crystal & space group & case & theory & remark & result & lab value \\
\hline
Li₂KAs & Pmmn & - & r²SCAN+rVV10 & - & volume 23 Å³/atom & - \\
CdNa₂H₄ & Ama2 & - & r2SCAN meta-GGA & - & formation energy -0.1 eV/atom & - \\
La4Mn2Fe2O11 & P1 & - & r2SCAN meta-GGA & - & formation energy -2.8 eV/atom & - \\
K3CaMgSbO6 & C2 & - & r2SCAN meta-GGA & - & volume 14 Å³/atom & - \\
Rb2Ge5S11 & P1 & - & r²SCAN+rVV10 & - & formation energy -0.7 eV/atom & - \\
HfPb₂F₈ & Pnma & - & HSE06 hybrid DFT & - & volume 15 Å³/atom & - \\
Ta₂BaO₅F₂ & I4/mmm & - & r²SCAN+rVV10 & - & bulk modulus 99 GPa & - \\
ordered Ge₀.₅Si₀.₅F₄ & Amm2 & - & r²SCAN+D4 & - & volume 15 Å³/atom & - \\
B20 manganese silicide & - & j: 1.0, double counting: fixed, kelvin: 600 & PBEsol+DMFT at 600 K with J = 1 eV and a fixed double counting & - & magnetic ions' share of the states at the poorer edge of the gap by DMFT, taken as 0 if there is no gap or a wide band sets it 0.0 % & - \\
WCu₂O₄ & Fmm2 & - & r²SCAN with spin-orbit coupling & - & band gap with spin-orbit coupling in r2SCAN 0.29 eV & WCu2O4 (P1): band gap 1.97 eV (powder, diffuse reflectance) \\
BaLi₄P₂ & R3̄m & - & r2SCAN meta-GGA & - & net magnetic moment 0.0 μB/atom & - \\
OsTc & P6̄m2 & - & r2SCAN meta-GGA & - & formation energy -0.1 eV/atom & - \\
TaCu₃Se₃S & R3m & - & HSE06 hybrid DFT & - & calculated least direct gap 3.18 eV; density 5.73 g/cm³; energy above competing phases -1 meV/atom & - \\
CuLi₅SbAs & Pmma & - & GLLB-SC & - & calculated band gap in GLLB-SC 0.33 eV & - \\
PdWP₈ & P3̄1c & - & r2SCAN meta-GGA & - & shear modulus 110 GPa; Young's modulus 266 GPa & - \\
NaK₄As₂ & R3̄m & - & r²SCAN+rVV10 & - & calculated band gap 0.1 eV & - \\
Ga₂RhCo₃V₂ & P4̄m2 & - & DFT (PBE) & - & formation energy -0.3 eV/atom & - \\
hexagonal CsNiF3 & P63/mmc & - & DFT (PBE) & - & calculated least direct gap 1.58 eV & - \\
S₂Br₃O₃Cl & P1̄ & - & PBE+D3 & - & formation energy -0.5 eV/atom & - \\
K3NiO3 & P21/m & - & r2SCAN meta-GGA & the magnetic order is undecided & largest atomic moment 1.67 μB; magnetisation 0.25 T; lead of parallel spins over the best other order 1 meV per magnetic atom & - \\
BiCs₃F₆ & P2₁/c & - & r2SCAN meta-GGA & - & density 4.83 g/cm³; energy above competing phases 7 meV/atom; cohesive energy 3.79 eV/atom & - \\
KAgO2 & Imma & - & r²SCAN+rVV10 & - & formation energy -0.8 eV/atom & - \\
Fe₂Mn₃Cl₁₂ & R3̄ & - & r²SCAN+rVV10 & - & largest atomic moment 4.35 μB; magnetisation 0.16 T; lead of parallel spins over the best other order -172.4 meV per magnetic atom & - \\
Sr2CrTaO6 & I4/m & - & DFT (PBE) & - & largest atomic moment 2.26 μB; magnetisation 0.00 T; lead of parallel spins over the best other order -47 meV per magnetic atom & - \\